Computed values

When Ir3 Pt1 Rh3 (R-3, #148) is calculated with MACE-MPA-0 (machine-learned potential), the bulk modulus is 337 GPa.
We ran MS0 on Ga5 Rh6 Sc1 (010) (Cmmm, #65) (19.2 Å film) (remark: doubtful: it includes the strain energy of another functional's geometry) and found that its surface energy σ is 1.59 J/m^2.
When Co3Pt5 (P4/mmm) is calculated with BEEF-vdW, the electronic density of states near the Fermi level (within about 0.2 eV) is 0.943 states/eV per atom, the spin polarisation near the Fermi level is -57.17 % and the largest local magnetic moment (spin contribution) is 1.950 Bohr magnetons.
We ran r²SCAN on a neutral Ti_Al center (site 2 of 2) in Al4 Ta1 Ti3 (C2/m, #12) (32-atom cell, from the pure elements) and found that its defect formation enthalpy ΔHf is 0.91 eV.
We ran PET-OMat-S (machine-learned potential) on In1 Nb1 Ti2 (Cmcm, #63) and found that its volume is 18.3 A^3/atom.
We ran HSE on the (001) surface of LiCdBO3 (P-1) (11.0 Å film) and found that its mean NN distance is 1.589 angstrom, its film thickness (nucleus to nucleus) is 8.976 angstrom and its closest atom–atom distance is 1.363 angstrom.
We ran HSE06+D3(BJ) on a neutral Mo-on-V antisite in V2WMoS8 (P-6m2) (36-atom cell) and found that its electronic density of states near the Fermi level (within about 0.4 eV) is 0.088 states/eV per atom, its spin polarisation near the Fermi level is -49.40 %, its net magnetic moment of the simulation cell (spin only) is 4.979 Bohr magnetons and its largest local magnetic moment (spin contribution) is 1.081 Bohr magnetons.
When B2 Mo2 V1 (P4/mbm, #127) is calculated with PET-OMAD-S (machine-learned potential) (remark: without LO-TO splitting), the ω_max(Γ) is 672 1/cm.
When the (110) surface of Hf5TaFe4 (P4/mmm) (6.6 Å film) is calculated with r²SCAN (remark: doubtful), the magnetic moment per atom is 0.39 Bohr magnetons per atom.
We ran AM05 on a Fe_Pt center in Cu3Au-type PtCu3 (11.1% Fe) and found that its electronic density of states near the Fermi level (within about 0.4 eV) is 0.507 states/eV per atom, its spin polarisation near the Fermi level is -24.00 %, its net magnetic moment of the simulation cell (spin only) is 3.735 Bohr magnetons and its largest local magnetic moment (spin contribution) is 2.900 Bohr magnetons.
When Cu3 Si1 Ti2 (10-10) (P63/mmc, #194) (12.6 Å film) is calculated with GGA-PBEsol, the magnetic moment per atom is 0.40 Bohr magnetons per atom.
We ran HSE03 on a slab model of the (110) surface of Ra1 Te1 (about 13 Å thick, with Ba for the outermost Ra) and found that its ionization potential (IP) is 4.23 eV.
We ran AM05 on a Pb_Li center in alpha-LiMgN (F-43m, #216) (1 in 16) (remark: doubtful: the moment doesn't fit the electron count, so bands are partly filled on this k-mesh) and found that its computed largest energy gap near the Fermi level is 0.811 eV and its computed energy of the lowest unoccupied state relative to the highest occupied state is 0.000 eV. When undoped LiMgN (alloy, Fm-3m) is measured, the band gap is 3.3 eV.
We ran GGA-PBEsol on Cd3 Se2 Te1 (010) (Cc, #9) (3.8 Å film) and found that its electron affinity (EA) is 3.79 eV.
When Ca2Ni2Ga3 (C2/m) is calculated with r²SCAN, the closest atom–atom distance is 2.399 angstrom.
We ran GGA-PBEsol on Al1 Cu2 (001) (I41/amd, #141) (16.7 Å film) and found that its work function φ is 4.60 eV.